Computed values

formula & symmetry & case & method & remark & result & measured \\
\hline
tetragonal HfFeBC & P4/nmm, #129 & - & PBEsol & not the ground state & stiffness matrix element C13 126.9 GPa; stiffness matrix element C33 491.8 GPa; stiffness matrix element C44 116.8 GPa; largest local magnetic moment (spin contribution) 1.375 Bohr magnetons; MCA energy (positive for easy-axis anisotropy) 0.046 meV/atom; uniaxial magnetocrystalline anisotropy constant Ku (positive for easy axis) 0.721 MJ/m³ & - \\
CaLa2GeO6 & R-3 & - & r²SCAN & - & stiffness matrix element C13 84.11 GPa; stiffness matrix element C33 237.4 GPa; stiffness matrix element C44 47.96 GPa; νH 0.323; aggregate compressional wave velocity VP 5.931 km s⁻¹; S-wave velocity of the polycrystalline material 3.033 km s⁻¹ & - \\
TiS & P63/mmc & - & LDA & - & stiffness matrix element C13 120.2 GPa; stiffness matrix element C33 347.9 GPa; stiffness matrix element C44 191.4 GPa; νH 0.229; aggregate compressional wave velocity VP 8.128 km s⁻¹; S-wave velocity of the polycrystalline material 4.818 km s⁻¹ & - \\
trigonal Mg3Zn3Se5Te & P3m1, #156 & - & PBEsol & - & stiffness matrix element C13 33.92 GPa; stiffness matrix element C33 91.23 GPa; stiffness matrix element C44 15.15 GPa; νH 0.338; aggregate compressional wave velocity VP 4.243 km s⁻¹; S-wave velocity of the polycrystalline material 2.100 km s⁻¹ & - \\
AuBGeS4 & I-4 & on the lattice of AgBGeS4 & PBEsol & - & stiffness matrix element C13 55.06 GPa; stiffness matrix element C33 83.21 GPa; stiffness matrix element C44 17.25 GPa; νH 0.354; aggregate compressional wave velocity VP 4.140 km s⁻¹; S-wave velocity of the polycrystalline material 1.970 km s⁻¹ & - \\
hexagonal CrFeB4 & P6/mmm, #191 & - & PBEsol & - & stiffness matrix element C13 165.0 GPa; stiffness matrix element C33 362.0 GPa; stiffness matrix element C44 137.3 GPa; largest local magnetic moment (spin contribution) 1.252 Bohr magnetons; νH 0.266; aggregate compressional wave velocity VP 9.110 km s⁻¹ & - \\
tetragonal GaAl4Sb2As3 & I-4m2, #119 & - & r²SCAN & - & stiffness matrix element C13 48.43 GPa; stiffness matrix element C33 100.5 GPa; stiffness matrix element C44 50.11 GPa; νH 0.252; calculated Vickers hardness (empirical relation) 6.007 GPa; aggregate compressional wave velocity VP 5.315 km s⁻¹ & - \\
tetragonal Ta2Co9Ni & P4/mmm, #123 & - & r²SCAN & - & stiffness matrix element C13 176.9 GPa; stiffness matrix element C33 291.2 GPa; stiffness matrix element C44 153.1 GPa; largest local magnetic moment (spin contribution) 1.817 Bohr magnetons; νH 0.298; aggregate compressional wave velocity VP 5.659 km s⁻¹ & - \\
rhombohedral Sc2Al2GaN5 & R-3m, #166 & - & PBEsol & - & stiffness matrix element C13 95.39 GPa; stiffness matrix element C33 503.3 GPa; stiffness matrix element C44 121.2 GPa; νH 0.243; aggregate compressional wave velocity VP 9.333 km s⁻¹; S-wave velocity of the polycrystalline material 5.438 km s⁻¹ & - \\
Pt & R-3m & - & PBEsol & - & stiffness matrix element C13 222.7 GPa; stiffness matrix element C33 375.7 GPa; stiffness matrix element C44 32.82 GPa; νH 0.403; aggregate compressional wave velocity VP 4.120 km s⁻¹; S-wave velocity of the polycrystalline material 1.664 km s⁻¹ & Pt (Fm-3m): longitudinal speed of sound = 3.96 km/s (298 K), transverse speed of sound = 1730 m/s, or 1.73 km/s (293 K); Pt (fcc, Fm-3m): Poisson's ratio = 0.38 \\
tetragonal WRhNi2 & P4/mmm, #123 & in the TaRhNi2 lattice & HSE06 & - & stiffness matrix element C13 173.3 GPa; stiffness matrix element C33 302.5 GPa; stiffness matrix element C44 143.7 GPa; largest local magnetic moment (spin contribution) 0.567 Bohr magnetons; νH 0.358; aggregate compressional wave velocity VP 4.885 km s⁻¹ & - \\
tetragonal Y2PtZn & P4/mmm, #123 & in the Y2NiZn lattice & HSE06 & - & stiffness matrix element C13 70.77 GPa; stiffness matrix element C33 142.2 GPa; stiffness matrix element C44 48.56 GPa; νH 0.296; aggregate compressional wave velocity VP 4.335 km s⁻¹; S-wave velocity of the polycrystalline material 2.332 km s⁻¹ & - \\